First-principles data

formula; symmetry; case; experiment; theory; remark; result
SrBiBS4; C2/m, monoclinic; +2.4% equibiaxial strain in (100); -; MACE-MPA-0 (machine-learned potential); -; volume 24.8 Å³ per atom
Pd4CuAuSn4; C2/m, monoclinic; -; -; HSE12s; -; theoretical band gap 0.00 eV
Ta3W2Ru; P4/mmm; -; -; GGA-PBEsol; -; formation energy -0.22 eV per atom
YAu4Sn; P6/mmm, hexagonal; -; -; PET-OMat-S (machine-learned potential); -; "elastic constant C44 10.33 GPa; Poisson's ratio (Hill average) 0.426; longitudinal speed of sound in a polycrystal 2.849 km/s; transverse speed of sound in a polycrystal 1.024 km/s; elastic Debye temperature 125.2 K"
SrPtCuZn; R3m, rhombohedral; uniaxially strained by +2.4% along [1-100]; -; HSE; -; theoretical band gap 0.00 eV
CsCl-type NiMn; -; -; -; WC; -; "density of states within about 0.2 eV of the Fermi level 0.785 states/eV per atom; mean Fermi velocity 3.232 10⁵ m/s; spin polarisation near the Fermi level -62.82 %; largest spin moment on one atom 3.471 μB"
BeIn2SnAs2P2; C2, monoclinic; P = 2 GPa; -; HSE; without LO-TO splitting; highest zone-center phonon frequency 559 cm⁻¹
Ni3AgAu2In6; R-3, rhombohedral; +1.5% equibiaxial strain in (0001); -; r²SCAN; -; volume 20.1 Å³ per atom
MgPd2Zn3; P6/mmm; -; -; r²SCAN; -; "lattice constant a 5.083 Å; lattice constant c 4.282 Å; density 7.508 g/cm³; mean distance to the nearest neighbour 2.625 Å"
Rh2NiAl3; P4/mmm, tetragonal; -; -; GGA-PBEsol; -; resistivity times mean free path, ρλ (along c) 10.44 10⁻¹⁶ Ω m²
SrIn2O4; Pnma, orthorhombic; uniaxially strained by +1.2% along [001]; unstrained SrIn2O4 (tunnel structure, Pnma): band gap = 3.6 eV; DD-r²SCANH; -; theoretical band gap 4.49 eV
CsRbMg2Sb2; P4mm, tetragonal; -; -; PET-OMAD-S (machine-learned potential); -; "shear modulus (Hill average) 11.70 GPa; Young's modulus (Hill average) 29.27 GPa; elastic constant C11 43.17 GPa; elastic constant C12 8.47 GPa; elastic constant C13 12.28 GPa; elastic constant C33 26.77 GPa"
TiNbMo; Imma; -; -; SevenNet-0 (machine-learned potential); -; volume 18.2 Å³ per atom
Ta2AlC MAX phase; P63/mmc; -1% biaxial strain in the (11-20) plane; -; r²SCAN; without LO-TO splitting; highest zone-center phonon frequency 684 cm⁻¹
moissanite-6H (SiC); -; +3% equibiaxial strain in (11-20); -; r²SCAN; -; strain normal to the (11-20) plane -0.740 %
NaHF2; R-3m, rhombohedral; -; refractive index = 1.33 (single crystal, at 589 nm, along c); r²SCAN+D4; -; "mean electronic relative permittivity 1.696; long-wavelength refractive index (mean over directions) 1.302; birefringence (extraordinary less ordinary index) 0.072"
beta-Mg2Si; -; +1% equibiaxial strain in (001); unstrained Mg2Si (fluorite, Fm-3m): smallest direct gap = 2.1 eV (Γ15 to Γ1 transition, from optical spectra); LC-ωPBE; -; theoretical smallest direct gap 6.757 eV
ScNiAs; F-43m; on the lattice of ScPdAs; -; GGA-PBEsol; without LO-TO splitting; highest zone-center phonon frequency 203 cm⁻¹
SrCaCl4; Cmmm, orthorhombic; -; -; GGA-PBEsol; -; "mean electronic relative permittivity 2.743; long-wavelength refractive index (mean over directions) 1.656"
ScZrGe; P4/nmm, tetragonal; -; -; r²SCAN; -; formation energy -0.77 eV per atom
Be2Zn2TeS3; Cm, monoclinic; -; -; GGA-PBEsol; -; volume 18.4 Å³ per atom
SrAlGaB2O7; R3, rhombohedral; -1.5% equibiaxial strain in (0001); -; r²SCAN; -; lowest optical phonon at the zone centre (negative if imaginary) -40.81 cm⁻¹
HfTiNb2Se8; C2/m; -; -; PET-OMat-S (machine-learned potential); doubtful: it includes the strain energy of another functional's geometry; energy of mixing from HfNbSe4 and TiNbSe4 in the P2/m structure 3.344 meV/atom
r-BN; -; uniaxially strained by +1% along [11-20]; BN (hexagonal (layered), P63/mmc): smallest direct gap = 6.42 eV (film, 300 K, photocurrent excitation spectroscopy); sX-LDA; -; theoretical smallest direct gap 5.843 eV